With DFT (LDA), we obtain for a 2D sheet of Al₃BN₄ a calculated Eg of 3.03 eV. Calculations on tetragonal KLaZrTiO₆ (I4̄, #82) with hybrid DFT (HSE06) yield a calculated Eg of 4.13 eV. With DFT (r2SCAN), we obtain for a (112̄0)-oriented surface of trigonal ordered W₀.₅Mo₀.₅N (P3m1, #156) (4.4 Å thin film) a calculated Eg of 0.00 eV. With DFT (LDA), we obtain for a 2D sheet of rhombohedral MnBi₂P₂I₂ (R3̄m, #166) (thickness 1 layer) a calculated Eg of 0.00 eV. With PBE0, we obtain for PbCd2SeTe2 (Cm) a calculated Eg of 2.40 eV. With WC, we obtain for a (112̄0)-oriented surface of rhombohedral SnCdTe₂ (R3̄m, #166) (6.5 Å thin film) a calculated Eg of 0.00 eV. With DFT-PBE, we obtain for monoclinic ScTaPbGe₃ (C2, #5) a calculated Eg of 0.00 eV. With r²SCAN+D3(BJ)-ATM, we obtain for Cd5MgS5Se (P31m) a calculated Eg of 1.84 eV. Calculations on a sheet of HgSbSeS2 with DFT-PBE yield a calculated Eg of 1.06 eV. When Si (Cmcm) is measured, the band gap is 1.29 eV (powder, optical absorption edge). Calculations on open-framework elemental silicon (Si24) with DFT-PBE yield a calculated Eg of 0.52 eV. Calculations on tetragonal ScAlTaVO₈ (I4̄, #82) with mBJ yield a calculated Eg of 2.98 eV. Calculations on monoclinic Mo₃S₄Se₂ (Cm, #8) with r²SCAN+D3(BJ)-ATM yield a calculated Eg of 0.84 eV. Calculations on a 2D sheet of Al₄TeSeS₂ with BLYP+D3(BJ) yield a calculated Eg of 1.63 eV. With PW91, we obtain for Cs2PdHgI6 (I4/mmm) a calculated Eg of 0.59 eV. Calculations on a (112̄0)-oriented surface of rhombohedral ordered In₀.₂Ga₀.₈Sb (R3m, #160) (6.6 Å thin film) with RPBE (remark: doubtful: so small a gap may close between the k-points) yield a calculated Eg of 0.10 eV. Calculations on trigonal Na₂LiF₃ (P3̄m1, #164) with HSE06@PBE yield a calculated Eg of 8.69 eV. Calculations on a film, in (0001) orientation, of silicon(IV) oxide (≈9 Å thick, O → Se substitution at the outermost O sites) with revTPSS yield a calculated Eg of 2.64 eV. With DFT-PBE, we obtain for a (100)-oriented surface of monoclinic Au₂Cu₅ (C2/m, #12) (4.4 Å thin film) a calculated Eg of 0.00 eV. Calculations on a 2D sheet of rhombohedral GeSb₂Se₂Te₂ (R3m, #160) (thickness 1 layer) with hybrid DFT (HSE06) yield a calculated Eg of 0.77 eV. In experiments on bulk PbTe (Fm-3m), the band gap is 0.29 eV (bulk). With hybrid DFT (HSE06), we obtain for a (001)-oriented surface of rock-salt lead monotelluride (Fm3̄m, #225) (12.9 Å thin film) a calculated Eg of 1.50 eV. With hybrid DFT (HSE06), we obtain for cubic Sr₂ScTaO₆ (Fm3̄m, #225) a calculated Eg of 4.74 eV. When ZnSnO3 (R-3) is measured, the optical gap is 3.7 eV (at an unstated temperature, by optical absorption). Calculations on ilmenite-type zinc tin trioxide with DFT-PBEsol yield a calculated Eg of 1.21 eV. Experiment gives bulk PbS0.5Se0.5 (alloy, Fm-3m) a band gap of 0.33 eV (300 K). With DFT (LDA), we obtain for a (100)-oriented surface of orthorhombic ordered PbS₀.₅Se₀.₅ (Pmn2₁, #31) (6.4 Å thin film) a calculated Eg of 0.50 eV. Calculations on a 2D sheet of rhombohedral GeTiO₃ (R3̄, #148) (2L) with hybrid DFT (HSE06) yield a calculated Eg of 2.33 eV. With PBE+D3(BJ), we obtain for a 2D sheet of tetragonal Pd₅AlI₂ (I4/mmm, #139) (2L) a calculated Eg of 0.00 eV. Calculations on a (111) film of LiAl3 (about 12 Å thick) with PBE+D3 yield a calculated Eg of 0.00 eV. Calculations on a (110)-oriented surface of tetragonal ordered Ge₀.₅Si₀.₅O₂ (I4₁md, #109) (6.5 Å thin film) with PBE0@PBE yield a calculated Eg of 5.63 eV. Calculations on a (110)-oriented surface of tetragonal FeCo₄ (I4/mmm, #139) (6.9 Å thin film) with revPBE yield a calculated Eg of 0.00 eV. Calculations on NiBiP (Pca21) with DFT-PBEsol yield a calculated Eg of 0.00 eV. In experiments on Au0.5Pt0.5 (alloy), the band gap is 0 eV (metallic, no gap). With DFT-PBE, we obtain for PtAu (R-3m) a calculated Eg of 0.00 eV. Experimentally, RbCl (Fm-3m) has a band gap of 8.3 eV. Calculations on rock-salt RbCl (Fm-3m) with vdW-DF-cx yield a calculated Eg of 5.29 eV. With hybrid DFT (HSE06), we obtain for a 2D sheet of trigonal SnPt₃S₈ (P3̄m1, #164) (2L) a calculated Eg of 1.67 eV.